DFT results

* ordered Cd$_{0.25}$Zn$_{0.75}$S in P$\bar{4}$m2, no. 115: DFT (PBEsol) volume 20 Å³ per atom
* SnCl$_3$ in C2/m, no. 12, at 8 GPa: HSE06+D3 (remark: doubtful: the cells may differ in a second way, such as a distortion that only some of them made, so their differences needn't come from the stated change) volume 23 Å³ per atom
* SrCa3O4 in Pm-3m, +3% biaxial strain in the (001) plane: vdW-DF-C09 volume 15 Å³ per atom
* Sr$_2$Cd$_4$AlInSi$_2$ in C2, no. 5: PET-OMAD-S (machine-learned potential) volume 23 Å³ per atom
* Nb$_3$Rh in Fm$\bar{3}$m, no. 225: HISS volume 16 Å³ per atom [expt.: Nb3Rh (Pm-3n): volume 16.73 Å³/atom (diffraction)]
* In$_2$Ga$_2$N$_3$Sb in R3m, no. 160, at 8 GPa: DFT-LDA volume 16 Å³ per atom
* Mg$_2$Cd$_3$S$_2$Se$_3$ in R3m, no. 160: DFT (PBEsol) volume 26 Å³ per atom
* HgPb2Sn3Te6 in C2/m: DFT (PBEsol) volume 31 Å³ per atom